Q: What does DFT-PBE give for Ni21Al2B6 (space group Fm-3m)?
A: The length of lattice vector a is 10.44 Å.

Task: estimate the DFT (r2SCAN) result for Ge5C7 (space group Cm) (-1.5% biaxial strain in the (010) plane).
Answer: length of lattice vector a 13.27 Å, lattice parameter b 2.875 Å, lattice parameter c 7.696 Å, density 5.145 g/cm³, ⟨dNN⟩ 1.747 Å and shortest C–neighbor distance in the first coordination shell 1.338 Å

Task: estimate the DFT-PBEsol result for HfVO4 (space group Pc) (spins ferromagnetic).
Answer: length of lattice vector a 4.893 Å, lattice parameter b 4.857 Å, lattice parameter c 5.298 Å, density 7.790 g/cm³, ⟨dNN⟩ 1.895 Å and conventional unit-cell parameter β 96.52 degrees

Task: estimate the DFT (LDA) result for Sc3AlN4 (space group Cmmm) (-1% uniaxial strain along [001]).
Answer: length of lattice vector a 6.135 Å, lattice parameter b 8.762 Å, lattice parameter c 3.045 Å, density 4.421 g/cm³, ⟨dNN⟩ 2.145 Å and shortest Sc–neighbor distance in the first coordination shell 2.161 Å

Q: What does PBE+U give for Sr2MnZn2F10 (space group C2/m)?
A: The length of lattice vector a is 18.41 Å, the lattice parameter b is 6.054 Å, the lattice parameter c is 7.836 Å and the conventional unit-cell parameter β is 109.4 degrees.

Q: What does DFT-PBE give for TaNbMo2As4 (space group Pm)?
A: The length of lattice vector a is 6.118 Å, the lattice parameter b is 3.455 Å, the lattice parameter c is 6.529 Å, the density is 9.209 g/cm³, the ⟨dNN⟩ is 2.555 Å and the conventional unit-cell parameter β is 90.67 degrees.

Task: estimate the DFT-PBE result for CuS (space group #131).
Answer: length of lattice vector a 3.498 Å, lattice parameter c 6.003 Å, density 4.323 g/cm³, ⟨dNN⟩ 2.305 Å, shortest Cu–neighbor distance in the first coordination shell 2.305 Å and distance from Cu to its farthest first-shell neighbor 2.305 Å
When CuS (covellite, P63/mmc) is measured, the density is 4.682 g/cm³ (X-ray).

Q: What does DFT-PBEsol give for NbTi3O8 (space group P2/m)?
A: The length of lattice vector a is 4.657 Å, the lattice parameter b is 2.954 Å, the lattice parameter c is 9.322 Å, the density is 4.720 g/cm³, the ⟨dNN⟩ is 1.964 Å and the conventional unit-cell parameter β is 90.56 degrees.

Q: What does DFT-PBE give for ErNiGe (space group #62)?
A: The length of lattice vector a is 6.842 Å, the lattice parameter b is 4.210 Å and the lattice parameter c is 7.230 Å.

Task: estimate the DFT-PBEsol result for GeSi5N8 (space group #6) (uniaxial [001] strain of -1.2%).
Answer: length of lattice vector a 7.685 Å, lattice parameter b 2.943 Å, lattice parameter c 7.610 Å, density 3.598 g/cm³, ⟨dNN⟩ 1.738 Å and shortest N–neighbor distance in the first coordination shell 1.716 Å

Task: estimate the DFT (LDA) result for SrNbSbS6 (space group #149) (uniaxial [0001] strain of -3%).
Answer: length of lattice vector a 6.449 Å, lattice parameter c 5.910 Å, density 3.859 g/cm³, ⟨dNN⟩ 2.484 Å, shortest S–neighbor distance in the first coordination shell 2.418 Å and distance from S to its farthest first-shell neighbor 2.498 Å

Task: estimate the PBE+U result for KAgCoO2 (space group #2).
Answer: length of lattice vector a 6.442 Å, lattice parameter b 7.250 Å and lattice parameter c 8.270 Å

Q: What does DFT-PBEsol give for NbMoAs2 (space group #25) (+2% (010) biaxial strain)?
A: The length of lattice vector a is 3.415 Å, the lattice parameter b is 3.335 Å, the lattice parameter c is 5.919 Å, the density is 8.343 g/cm³, the ⟨dNN⟩ is 2.574 Å and the shortest Mo–neighbor distance in the first coordination shell is 2.567 Å.

Q: What does rVV10 give for ZrMo3Te8 (space group #6) (at 2 GPa)?
A: The length of lattice vector a is 6.596 Å, the lattice parameter b is 3.545 Å, the lattice parameter c is 13.45 Å, the density is 7.409 g/cm³, the ⟨dNN⟩ is 2.791 Å and the shortest Mo–neighbor distance in the first coordination shell is 2.731 Å.

Q: What does DFT-PBEsol give for MgCdO2 (space group P4/mmm)?
A: The length of lattice vector a is 3.201 Å, the lattice parameter c is 4.525 Å, the density is 6.043 g/cm³ and the ⟨dNN⟩ is 2.262 Å.

Q: What does DFT (r2SCAN) give for 8H-ZnS (space group #186) (+1.6% (0001) biaxial strain)?
A: The length of lattice vector a is 3.870 Å, the lattice parameter c is 24.67 Å, the density is 4.045 g/cm³, the ⟨dNN⟩ is 2.338 Å, the shortest Zn–neighbor distance in the first coordination shell is 2.337 Å and the distance from Zn to its farthest first-shell neighbor is 2.357 Å.
Experimentally, unstrained ZnS (8H, P63mc) has a = 3.82, c = 24.96 Å. Experimentally, unstrained ZnS (phase not stated) has a density of 4.1 g/cm³.

Q: What does DFT (r2SCAN) give for HfTaPd2Si4 (space group #6)?
A: The length of lattice vector a is 4.869 Å, the lattice parameter b is 3.602 Å, the lattice parameter c is 7.238 Å, the density is 8.957 g/cm³, the ⟨dNN⟩ is 2.514 Å and the conventional unit-cell parameter β is 91.06 degrees.

Q: What does DFT-PBEsol give for SO2 (space group #96) (remark: doubtful)?
A: The length of lattice vector a is 5.766 Å, the lattice parameter c is 7.185 Å and the ⟨dNN⟩ (S site, 4-fold coordination) is 2.056 Å.

Q: What does DFT (r2SCAN) give for TaWMoP3 (space group Amm2)?
A: The length of lattice vector a is 3.219 Å, the lattice parameter b is 3.265 Å, the lattice parameter c is 17.01 Å, the density is 10.29 g/cm³ and the ⟨dNN⟩ is 2.474 Å.

Q: What does DFT-PBE give for TaNbV2O10 (space group #6)?
A: The length of lattice vector a is 4.035 Å, the lattice parameter b is 3.747 Å, the lattice parameter c is 12.44 Å, the density is 4.729 g/cm³, the ⟨dNN⟩ is 1.778 Å and the conventional unit-cell parameter β is 90.00 degrees.

Task: estimate the DFT-PBE result for Sc2PbZrO6 (space group #31).
Answer: length of lattice vector a 7.985 Å, lattice parameter b 5.829 Å, lattice parameter c 5.515 Å, density 6.266 g/cm³, ⟨dNN⟩ 2.134 Å and shortest O–neighbor distance in the first coordination shell 2.070 Å

Q: What does DFT-PBE give for NaPt3Al (space group #191) (uniaxial [0001] strain of -1%)?
A: The length of lattice vector a is 5.527 Å, the lattice parameter c is 6.603 Å, the density is 12.08 g/cm³, the ⟨dNN⟩ is 2.619 Å, the shortest Pt–neighbor distance in the first coordination shell is 2.488 Å and the distance from Pt to its farthest first-shell neighbor is 2.488 Å.

Task: estimate the DFT-PBEsol result for Mg4Zn3O7 (space group #8) (uniaxial [001] strain of -3%).
Answer: length of lattice vector a 13.08 Å, lattice parameter b 3.022 Å, lattice parameter c 7.118 Å, density 5.134 g/cm³, ⟨dNN⟩ 2.094 Å and shortest Mg–neighbor distance in the first coordination shell 2.082 Å

Task: estimate the DFT-PBE result for SnGeSe4 (space group #82) (-0.75% (001) biaxial strain).
Answer: length of lattice vector a 6.145 Å, lattice parameter c 10.10 Å, density 4.416 g/cm³, ⟨dNN⟩ 2.426 Å, shortest Sn–neighbor distance in the first coordination shell 2.587 Å and distance from Sn to its farthest first-shell neighbor 2.587 Å

Task: estimate the PBE+D3(BJ) result for AlB5N6 (space group #155) (uniaxial [11-20] strain of -0.8%).
Answer: length of lattice vector a 4.528 Å, lattice parameter c 19.28 Å, density 2.415 g/cm³, ⟨dNN⟩ 1.479 Å, shortest B–neighbor distance in the first coordination shell 1.406 Å and distance from B to its farthest first-shell neighbor 1.509 Å

Q: What does DFT (LDA) give for Tl2VCS (space group #187) (spin-unpolarized)?
A: The length of lattice vector a is 3.422 Å, the lattice parameter c is 9.236 Å, the density is 8.933 g/cm³ and the ⟨dNN⟩ is 2.422 Å.

Task: estimate the DFT (r2SCAN) result for Hf2ZrTiSi4 (space group #25).
Answer: length of lattice vector a 3.756 Å, lattice parameter b 7.546 Å, lattice parameter c 4.814 Å, density 7.405 g/cm³ and ⟨dNN⟩ 2.654 Å

Q: What does DFT-PBEsol give for Sr2TiNbO6 (space group P4/mmm) (-0.8% uniaxial strain along [001])?
A: The length of lattice vector a is 3.966 Å, the lattice parameter c is 7.856 Å, the density is 5.537 g/cm³, the ⟨dNN⟩ is 2.116 Å, the shortest O–neighbor distance in the first coordination shell is 1.946 Å and the distance from O to its farthest first-shell neighbor is 1.983 Å.

Task: estimate the DFT-PBE result for SnGe2Si3N8 (space group Pm) (-1% uniaxial strain along [010]).
Answer: length of lattice vector a 7.871 Å, lattice parameter b 3.037 Å, lattice parameter c 8.003 Å, density 4.521 g/cm³, ⟨dNN⟩ 1.790 Å and shortest Sn–neighbor distance in the first coordination shell 1.974 Å

Q: What does DFT-PBEsol give for GeSi2N4 (space group #6) (at 3 GPa)?
A: The length of lattice vector a is 7.720 Å, the lattice parameter b is 2.955 Å, the lattice parameter c is 7.731 Å, the density is 4.009 g/cm³, the ⟨dNN⟩ is 1.747 Å and the shortest Si–neighbor distance in the first coordination shell is 1.716 Å.

Q: What does r²SCAN+D3(BJ) give for ZrNCl (space group R-3m)?
A: The length of lattice vector a is 3.604 Å, the lattice parameter c is 27.56 Å, the density is 4.521 g/cm³, the ⟨dNN⟩ is 2.336 Å, the shortest N–neighbor distance in the first coordination shell is 2.130 Å and the distance from N to its farthest first-shell neighbor is 2.167 Å.
When it is measured, a = 3.604, c = 27.672 Å (diffraction).

Task: estimate the DFT-PBEsol result for Nb2W5 (space group C2/m).
Answer: length of lattice vector a 9.546 Å, lattice parameter b 4.502 Å, lattice parameter c 5.280 Å, density 16.26 g/cm³, ⟨dNN⟩ 2.746 Å and conventional unit-cell parameter β 95.84 degrees